DFT results

With HSE06@PBE, we obtain for NbRb$_{3}$O$_{8}$ in I$\bar{4}$2m (at the lattice parameters of K$_{3}$NbO$_{8}$) a calculated band-gap energy of 5.19 eV.
Calculations on AlIn$_{7}$P$_{7}$As in Pm ((001) in-plane biaxial strain of +0.5%) with PBEsol yield a calculated band-gap energy of 0.56 eV.
With HSE06@PBE, we obtain for Sn$_{3}$GeSi$_{2}$N$_{8}$ in Pm ((001) in-plane biaxial strain of +2.4%) a calculated band-gap energy of 2.40 eV.
With PBEsol+D3(BJ), we obtain for a sheet of BiSbTe3 (+0.8% biaxial strain in its plane) a calculated band-gap energy of 0.78 eV.
With HSE06, we obtain for AlGaN$_{2}$ in P3m1 (+2% axial strain in the [11$\bar{2}$0] direction) a calculated band-gap energy of 4.09 eV.
With RPBE, we obtain for MoTiN$_{2}$ in P$\bar{6}$m2 a calculated band-gap energy of 0.00 eV.
Calculations on CaMn$_{2}$SbBi in P3m1 (+1.6% strain along [11$\bar{2}$0], no Poisson relaxation) with LDA yield a calculated band-gap energy of 0.00 eV.
Calculations on 4H-zinc(II) selenide with HSE06@PBE yield a calculated band-gap energy of 2.40 eV. When ZnSe (zincblende, F-43m) is measured, the band gap is 2.67 eV.
Calculations on GaZn$_{5}$ in P$\bar{6}$m2 (-1.5% axial strain in the [1$\bar{1}$00] direction) with PBEsol yield a calculated band-gap energy of 0.00 eV.
Calculations on gold (Au) in Im$\bar{3}$m with LAK yield a calculated band-gap energy of 0.00 eV. Experiment gives Au (Fm-3m) a band gap of 0 eV (a metal, no gap).
With PBEsol, we obtain for Sn$_{2}$InLiO$_{6}$ in R3 a calculated band-gap energy of 1.91 eV.
With LDA, we obtain for an ultrathin sheet of iron(II) chloride (FeCl$_{2}$) a calculated band-gap energy of 0.00 eV.
With PBE0@PBE, we obtain for rhombohedral aluminum trifluoride (4 GPa) a calculated band-gap energy of 11.26 eV. When AlF3 (R-3c) at ambient pressure is measured, the band gap is 11.0 eV (approximate value).
Calculations on SnSi$_{2}$ in P3m1 with HSE06 yield a calculated band-gap energy of 0.55 eV.
With HSE06@PBE, we obtain for ordered AlIn₀.₅Ga₀.₅O₃ in R3 (uniaxially strained by +0.8% along [112̄0]) a calculated band-gap energy of 4.73 eV.
With HSE06, we obtain for HfZrO4 in P-4m2 a calculated band-gap energy of 5.90 eV.
With PBE+D3(BJ), we obtain for silicon dioxide (SiO$_{2}$) in P6$_{2}$22 a calculated band-gap energy of 5.65 eV. As measured, SiO2 (amorphous, fused silica) has a band gap of 9.0 eV (298 K).
With PBEsol, we obtain for indium sesquioxide (In$_{2}$O$_{3}$) in C2/m (+1% strain along [001], no Poisson relaxation) a calculated band-gap energy of 0.81 eV. When unstrained In2O3 (bixbyite) is measured, the band gap is 2.7 eV (approximate, at zone centre, ARPES).
Calculations on InAlSb2 in R3m (on the lattice of GaAlSb2) with PBE yield a calculated band-gap energy of 0.73 eV.
With PBE+D3+SOC, we obtain for PSb in R3m a calculated band-gap energy of 0.00 eV.
With rev-vdW-DF2, we obtain for W$_{4}$SSe$_{7}$ in P3m1 ((0001) biaxial strain, ε$_{∥}$ = +2.4%, ε$_{⊥}$ = 0) a calculated band-gap energy of 0.47 eV.
Calculations on GaInPSb in R3m (-2.4% strain along [0001], no Poisson relaxation) with PBE+D3(BJ) yield a calculated band-gap energy of 0.00 eV.
Calculations on 2H-tin(IV) sulfide (+0.5% axial strain in the [1$\bar{1}$00] direction) with GW (G0W0@PBE) yield a calculated band-gap energy of 2.03 eV. In experiments on unstrained SnS2 (2H polytype, hexagonal layered, P-3m1), the band gap is 2.25 eV (single crystal, 300 K, FTIR optical absorption).
Calculations on lithium iodide (LiI) in Fm$\bar{3}$m (1 GPa) with B3LYP yield a calculated band-gap energy of 5.87 eV. In experiments on LiI (Fm-3m) at ambient pressure, the band gap is 5.9 eV.
With PBEsol, we obtain for zinc-blende indium(III) antimonide ((001) in-plane biaxial strain of +3%) a calculated band-gap energy of 0.00 eV. Measurements on unstrained InSb (zincblende, F-43m) find a band gap of 0.17 eV (300 K).
Calculations on AlCu$_{7}$ in R$\bar{3}$m with PBEsol yield a calculated band-gap energy of 0.00 eV.
With PBEsol0, we obtain for Pb2SnO4 in P42/mbc (-2.4% biaxial strain in the (100) plane) a calculated band-gap energy of 3.88 eV.
With PBE+D3, we obtain for chalcopyrite copper aluminium diselenide in I$\bar{4}$2d ((001) in-plane biaxial strain of -1.5%) a calculated band-gap energy of 1.05 eV. Experimentally, unstrained CuAlSe2 (I-42d) has a band gap of 2.67 eV (direct).
Calculations on ScLiS$_{2}$ in P3m1 with vdW-DF-cx yield a calculated band-gap energy of 0.63 eV.
Calculations on CdTiO3 in R-3c with optB88-vdW yield a calculated band-gap energy of 2.14 eV. Experiment gives CdTiO3 (Pnma) a band gap of 2.8 eV (powder, diffuse reflectance).
Calculations on GaInPAs in I2$_{1}$2$_{1}$2$_{1}$ with HSEsol yield a calculated band-gap energy of 0.99 eV.
Calculations on L12-ordered PdFe$_{3}$ (at 3 GPa, starting from the Pm-3m structure) with PBE yield a calculated band-gap energy of 0.00 eV.